Q: What does PBE give for a neutral niobium vacancy (site 1 of 2) in CaZrNb2O8 (#5) (24-atom cell, μ_i = μ_i(pure element))?
A: The ΔE_f is 15.57 eV.

Task: estimate the PBE+D3(BJ) result for neutral antisite tungsten on the molybdenum sublattice (site 1 of 3) in ordered W0.25Mo0.75Se1.5Te0.5 (#156) (cell size N_atoms = 36).
Answer: average displacement of first-nearest-neighbor atoms away from the defect site 0.005 Å and displacement d_max of the most displaced host atom 0.006 Å

Task: estimate the r²SCAN result for a neutral phosphorus vacancy in zirconium monophosphide (#225) (32-atom supercell, P-rich conditions) (remark: doubtful).
Answer: ΔE_f 2.86 eV

Task: estimate the PBEsol result for L12 MnNi3(111) (#221) (4.0 Å thick film) (remark: doubtful).
Answer: spin polarisation near the Fermi level -51.02 %

Task: estimate the PW91 result for a neutral cadmium vacancy (site 2 of 2) in MgCd2Zn3O6 (#156) (36-atom cell, μ_i = μ_i(pure element)) (remark: doubtful: it includes the strain energy of another functional's geometry).
Answer: ΔE_f 4.60 eV

Q: What does SCAN give for the (010) surface of InGaAlAs3 (Imm2) (10.3 Å film) (remark: doubtful: it includes the strain energy of another functional's geometry)?
A: The surface energy σ is 0.71 J/m².

Task: estimate the PBEsol result for molybdenum replacing titanium in C54 titanium disilicide (#70) (1 out of 12).
Answer: substitution energy E_sub 0.17 eV

Task: estimate the PW91 result for a neutral beryllium vacancy in BeZnSe2 (#156) (cell size N_atoms = 36) (remark: doubtful: the moment doesn't fit the electron count, so bands are partly filled on this k-mesh).
Answer: total spin moment m_s of the cell 0.520 μB and largest local spin magnetic moment μ_spin 0.051 μB

Task: estimate the PBE result for anatase-type tin dioxide(110) (5.7 Å thick film).
Answer: E_vac − E_VBM 6.97 eV
In experiments on SnO2 (P42/mnm), the ionisation energy is 7.9 eV (valence band maximum relative to vacuum).

Q: What does PBEsol give for stishovite (silica)?
A: The length of lattice vector a is 4.194 Å, the lattice constant c is 2.683 Å, the density is 4.228 g/cm³, the mean nearest-neighbour (NN) spacing is 1.768 Å and the mean bond length at the Si site for 6-fold coordination is 1.783 Å.
In experiments on it, a = 4.179, c = 2.665 Å (powder) and the density is 4.28 g/cm³ (stishovite, calculated from X-ray cell).

Task: estimate the PBEsol result for zirconium dodecaboride(001) (#225) (7.4 Å thick film).
Answer: mean nearest-neighbour (NN) spacing 1.744 Å, film thickness (nucleus to nucleus) 6.090 Å and shortest interatomic contact 1.648 Å

Task: estimate the BLYP result for HfV2H4 (I41/a).
Answer: enthalpy of formation -0.31 eV atom⁻¹

Q: What does PET-OMat-S (machine-learned potential) give for ThRu2Ge2 (#139)?
A: The B_0 is 155 GPa.

Task: estimate the PBE result for CsKH6SnO6 (#146).
Answer: density 3.532 g/cm³, mean nearest-neighbour (NN) spacing 1.317 Å, length of lattice vector a 7.198 Å, lattice constant c 12.35 Å, mean bond length at the K site for 6-fold coordination 2.890 Å and mean bond length at the Cs site for 6-fold coordination 2.914 Å

Q: What does PBEsol give for Ga2NP(11-20) (#156) (7.1 Å thick film)?
A: The electron affinity χ is 4.26 eV.

Q: What does revPBE give for La2Sb(100) (#139) (4.7 Å thick film)?
A: The density of states N(E) averaged over approximately E_F ± 0.2 eV is 1.766 states/eV per atom.

Task: estimate the PBEsol result for molybdenum replacing niobium in NbRh (#123) (1 out of 16).
Answer: density of states N(E) averaged over approximately E_F ± 0.4 eV 0.816 states/eV per atom

Q: What does PBEsol give for alpha-cristobalite-like carbon dioxide?
A: The theoretical bandgap energy is 6.49 eV.

Task: estimate the revTPSS result for MgSc3Ag4 (Im-3m) (remark: doubtful: it includes the strain energy of another functional's geometry).
Answer: enthalpy of formation -0.22 eV atom⁻¹

Task: estimate the SevenNet-l3i5 (machine-learned potential) result for ordered Mg0.5Zn0.5Rh2O4 (#216).
Answer: B_0 167 GPa

Task: estimate the PBEsol result for F substituting for N (site 3 of 5) in TaNb4N5 (Amm2) (10% F).
Answer: length of lattice vector a 2.874 Å, unit-cell edge length b 2.925 Å, lattice constant c 25.88 Å, average distance from the impurity site to the 6 nearest atoms 2.342 Å and ΔV/V (per-atom volumes) 2.168 %

Q: What does PBEsol give for chlorine replacing sulfur in sulvanite copper niobium sulfide (#215) (x_Cl = 12.5%) (remark: doubtful)?
A: The total spin moment m_s of the cell is 0.158 μB and the largest local spin magnetic moment μ_spin is 0.051 μB.

Q: What does PET-OMat-S (machine-learned potential) give for a neutral arsenic vacancy (site 2 of 6) in InAl5As6 (#1) (24-atom cell, μ_i = μ_i(pure element))?
A: The ΔE_f is 2.40 eV.

Task: estimate the PBE result for rubidium hexafluoroarsenate(11-20) (#148) (7.8 Å thick film).
Answer: surface energy σ 0.07 J/m²